First-principles data

When orthorhombic AsMgPSn (I2<sub>1</sub>2<sub>1</sub>2<sub>1</sub>) is calculated with r²SCAN+rVV10, the highest mode slope is 9.8 cm-1/GPa, the highest mode Gruneisen parameter is 1.69, the least Gruneisen parameter of modes from 50 cm-1 is -1.8 and the bulk modulus is 59 GPa. When C14 Mg<sub>2</sub>Y (P6<sub>3</sub>/mmc) is calculated with r²SCAN, the highest mode slope is 10.0 cm-1/GPa, the highest mode Gruneisen parameter is 1.38, the least Gruneisen parameter of modes from 50 cm-1 is 0.8 and the bulk modulus is 45 GPa. When tetragonal silver indium selenide is calculated with r²SCAN+rVV10, the highest mode slope is 6.1 cm-1/GPa, the highest mode Gruneisen parameter is 1.56, the least Gruneisen parameter of modes from 50 cm-1 is -1.0 and the bulk modulus is 54 GPa. Experiment gives it a bulk modulus of 42 GPa (chalcopyrite). When rhombohedral FeNiSb<sub>2</sub>Zr<sub>2</sub> (R3m) is calculated with r²SCAN, the highest mode slope is 2.8 cm-1/GPa, the highest mode Gruneisen parameter is 1.45, the least Gruneisen parameter of modes from 50 cm-1 is 1.2 and the bulk modulus is 139 GPa. We ran r²SCAN on CuAlS2 (P-4m2) and found that its highest mode slope is 5.0 cm-1/GPa, its highest mode Gruneisen parameter is 0.99, its least Gruneisen parameter of modes from 50 cm-1 is -0.4 and its bulk modulus is 90 GPa. Measurements on CuAlS2 (chalcopyrite, I-42d) find a bulk modulus of 94 GPa. We ran r²SCAN on tetragonal Ba<sub>3</sub>O<sub>6</sub>Sc<sub>2</sub> (I4/mmm) and found that its highest mode slope is 3.2 cm-1/GPa, its highest mode Gruneisen parameter is 0.52, its least Gruneisen parameter of modes from 50 cm-1 is 0.35 and its bulk modulus is 102 GPa. We ran r²SCAN on Ba3GaN3 (P63/m) and found that its highest mode slope is 6.2 cm-1/GPa, its highest mode Gruneisen parameter is 0.47, its least Gruneisen parameter of modes from 50 cm-1 is -0.7 and its bulk modulus is 43 GPa. We ran r²SCAN on cubic Ir<sub>3</sub>Sn<sub>7</sub> (Im-3m) and found that its highest mode slope is 3.0 cm-1/GPa, its highest mode Gruneisen parameter is 1.70, its least Gruneisen parameter of modes from 50 cm-1 is 0.9 and its bulk modulus is 128 GPa. We ran r²SCAN on orthorhombic titanium diphosphide (TiP<sub>2</sub>) (Pnma) and found that its highest mode slope is 4.0 cm-1/GPa, its highest mode Gruneisen parameter is 1.28, its least Gruneisen parameter of modes from 50 cm-1 is 0.6 and its bulk modulus is 135 GPa. We ran r²SCAN on ThCu2 (P6/mmm) and found that its highest mode slope is 3.5 cm-1/GPa, its highest mode Gruneisen parameter is 1.81, its least Gruneisen parameter of modes from 50 cm-1 is 1.0 and its bulk modulus is 98 GPa. We ran r²SCAN on cubic InLaPt<sub>4</sub> (F-43m) and found that its highest mode slope is 3.3 cm-1/GPa, its highest mode Gruneisen parameter is 2.52, its least Gruneisen parameter of modes from 50 cm-1 is 2.1 and its bulk modulus is 164 GPa. We ran r²SCAN on orthorhombic strontium pyrophosphate (Sr<sub>2</sub>P<sub>2</sub>O<sub>7</sub>) (Pnma) and found that its highest mode slope is 5.9 cm-1/GPa, its highest mode Gruneisen parameter is 0.34, its least Gruneisen parameter of modes from 50 cm-1 is 0.0 and its bulk modulus is 68 GPa. We ran r²SCAN+U on Ba2CoB6O12 (R-3) and found that its highest mode slope is 4.9 cm-1/GPa, its highest mode Gruneisen parameter is 0.20, its least Gruneisen parameter of modes from 50 cm-1 is -0.18 and its bulk modulus is 64 GPa. When tetragonal AsPt<sub>5</sub>Zn (P4/mmm) is calculated with r²SCAN, the highest mode slope is 3.1 cm-1/GPa, the highest mode Gruneisen parameter is 2.88 and the bulk modulus is 213 GPa. We ran r²SCAN on Fe2TiAl (Fm-3m) and found that its highest mode slope is 5.1 cm-1/GPa, its highest mode Gruneisen parameter is 1.72, its least Gruneisen parameter of modes from 50 cm-1 is 1.43 and its bulk modulus is 118 GPa. We ran r²SCAN on MnCN2 (R-3m) and found that its highest mode slope is 6.6 cm-1/GPa, its highest mode Gruneisen parameter is 0.30, its least Gruneisen parameter of modes from 50 cm-1 is -0.38 and its bulk modulus is 93 GPa. When cubic Fe<sub>15</sub>Mn (Pm-3m) is calculated with r²SCAN, the highest mode slope is 3.6 cm-1/GPa, the highest mode Gruneisen parameter is 1.84, the least Gruneisen parameter of modes from 50 cm-1 is 0.65 and the bulk modulus is 157 GPa. We ran r²SCAN on CaHfN2 (R-3m) and found that its highest mode slope is 3.7 cm-1/GPa, its highest mode Gruneisen parameter is 1.06, its least Gruneisen parameter of modes from 50 cm-1 is 0.84 and its bulk modulus is 181 GPa. We ran r²SCAN on zavaritskite (bismuth oxyfluoride) and found that its highest mode slope is 3.7 cm-1/GPa, its highest mode Gruneisen parameter is 0.69, its least Gruneisen parameter of modes from 50 cm-1 is 0.69 and its bulk modulus is 101 GPa. We ran r²SCAN+rVV10 on monoclinic antimony telluride (Sb<sub>2</sub>Te<sub>3</sub>) (C2/m) and found that its highest mode slope is -2.5 cm-1/GPa, its highest mode Gruneisen parameter is -0.27, its least Gruneisen parameter of modes from 50 cm-1 is -0.5 and its bulk modulus is 19 GPa. In experiments on Sb2Te3 (alpha, rhombohedral, R-3m), the bulk modulus is 36.1 GPa (powder, equation of state from earlier experiments). We ran r²SCAN on NbGe2 (P6222) and found that its highest mode slope is 2.8 cm-1/GPa, its highest mode Gruneisen parameter is 1.65, its least Gruneisen parameter of modes from 50 cm-1 is 0.7 and its bulk modulus is 153 GPa. We ran r²SCAN on CrB-type vanadium monoboride and found that its highest mode slope is 3.9 cm-1/GPa, its highest mode Gruneisen parameter is 1.42, its least Gruneisen parameter of modes from 50 cm-1 is 1.24 and its bulk modulus is 286 GPa. When orthorhombic As<sub>3</sub>SSc<sub>4</sub> (Cmmm) is calculated with r²SCAN, the highest mode slope is 3.8 cm-1/GPa, the highest mode Gruneisen parameter is 1.26, the least Gruneisen parameter of modes from 50 cm-1 is 0.6 and the bulk modulus is 94 GPa. We ran r²SCAN on Ca2ZnO3 (Cmc21) and found that its highest mode slope is 5.3 cm-1/GPa, its highest mode Gruneisen parameter is 0.98, its least Gruneisen parameter of modes from 50 cm-1 is -1.4 and its bulk modulus is 100 GPa. We ran r²SCAN+rVV10 on hexagonal Ho<sub>6</sub>MnTe<sub>2</sub> (P-62m) and found that its highest mode slope is 2.4 cm-1/GPa, its highest mode Gruneisen parameter is 0.67, its least Gruneisen parameter of modes from 50 cm-1 is 0.67 and its bulk modulus is 61 GPa. When rhombohedral BaGdO<sub>2</sub> (R-3m) is calculated with r²SCAN, the highest mode slope is 4.8 cm-1/GPa, the highest mode Gruneisen parameter is 1.30, the least Gruneisen parameter of modes from 50 cm-1 is 1.3 and the bulk modulus is 104 GPa. We ran r²SCAN+U on spinel cadmium ferrite (Fd-3m) and found that its highest mode slope is 5.2 cm-1/GPa, its highest mode Gruneisen parameter is 1.33, its least Gruneisen parameter of modes from 50 cm-1 is -0.3 and its bulk modulus is 170 GPa. When tetragonal Ge<sub>3</sub>Mo<sub>5</sub> (I4/mcm) is calculated with r²SCAN, the highest mode slope is 2.8 cm-1/GPa, the highest mode Gruneisen parameter is 2.01, the least Gruneisen parameter of modes from 50 cm-1 is 1.3 and the bulk modulus is 230 GPa. We ran r²SCAN on orthorhombic C<sub>2</sub>FeN<sub>7</sub>Sr<sub>6</sub> (P2<sub>1</sub>2<sub>1</sub>2) and found that its highest mode slope is 5.1 cm-1/GPa, its highest mode Gruneisen parameter is 0.15, its least Gruneisen parameter of modes from 50 cm-1 is 0.11 and its bulk modulus is 61 GPa. We ran r²SCAN on pyrochlore Nd<sub>2</sub>O<sub>7</sub>Pt<sub>2</sub> and found that its highest mode slope is 5.5 cm-1/GPa, its highest mode Gruneisen parameter is 1.75, its least Gruneisen parameter of modes from 50 cm-1 is 0.4 and its bulk modulus is 202 GPa. We ran r²SCAN+rVV10 on Sb2Se3 (C2/m) and found that its highest mode slope is 0.3 cm-1/GPa, its highest mode Gruneisen parameter is 0.03, its least Gruneisen parameter of modes from 50 cm-1 is -0.17 and its bulk modulus is 26 GPa. In experiments on Sb2Se3 (Pnma), the bulk modulus is 30 GPa (powder, pressure-volume equation of state). When cubic palladium triphosphide (PdP<sub>3</sub>) (Im-3) is calculated with r²SCAN, the highest mode slope is 5.0 cm-1/GPa, the highest mode Gruneisen parameter is 1.31, the least Gruneisen parameter of modes from 50 cm-1 is -0.26 and the bulk modulus is 115 GPa.